CGe3Sn4 (#115) was studied in r2SCAN (remark: without LO-TO splitting), where its highest zone-center phonon frequency equals 430 cm⁻¹.

Hf3P4 (I-43d) was studied in HSE06, where its density of states within about 0.4 eV of the Fermi level equals 0.112 states/eV per atom.

Within DSH+SOC, ordered Ba0.5Sr0.5SnN2 (#82) (uniaxially strained by +1% along [110], zero transverse strain) is found to have a calculated smallest direct gap of 2.616 eV.

In the lab, BaO3Te (P21/m) shows a highest zone-centre phonon of 750 cm⁻¹ (infrared absorption). BaO3Te (#11) was studied in PBEsol (remark: without LO-TO splitting), where its highest zone-center phonon frequency equals 722 cm⁻¹.

Co5MnPt2 (#139) was studied in PBEsol, where its net magnetic moment equals 1.45 μB per atom.

Within WC, AlBaInSe2Te2 (#40) (remark: doubtful: it includes the strain energy of another functional's geometry) is found to have an energy of mixing from BaAl2Se2Te2 and BaIn2Se2Te2 in the Cccm structure of 3.349 meV/atom.

Within N12, AlPd2 (#12) is found to have a calculated band gap of 0.00 eV.

Within mBEEF, F6SrZr (#225) (remark: doubtful) is found to have a hole mass (harmonic mean over directions) of 6.395 m_e.

InSe (#58) was studied in PBEsol (remark: doubtful: it relaxed to a cell whose proportions differ from the given one's by over 8%), where its volume equals 25.4 Å³ per atom.

GaNi4Ti (#12) was studied in LDA (remark: doubtful: the average over energy may be far from the value at the Fermi level itself, and can even change the other way), where its density of states within about 0.4 eV of the Fermi level equals 0.695 states/eV per atom.

Within r2SCAN+D3(BJ), MgCdZn2O4 (R3m) is found to have a hole mass (harmonic mean over directions) of 0.735 m_e.

AuLaSe2 (#12) (at the lattice parameters of LaAuS2) was studied in r2SCAN, where its mean distance to the nearest neighbour equals 2.469 Å and its mean distance from the Se site to its first shell of neighbours equals 2.335 Å.

Ag2Ca3Zn (#65) was studied in PET-MAD-S 1.6 (machine-learned potential), where its volume equals 24.7 Å³ per atom.

BaInPtZn (#160) was studied in PET-OMAD-S (machine-learned potential), where its volume equals 25.7 Å³ per atom.

Within HSE06, SrYPtGa (Amm2) is found to have a calculated band gap of 0.00 eV.

Experimentally, unstrained F2Mg (P42/mnm) has a band gap of 12.4 eV (reflectance). rutile F2Mg (+4.5% [001]/[110] shear strain) was studied in PBEsol, where its calculated smallest direct gap equals 6.893 eV.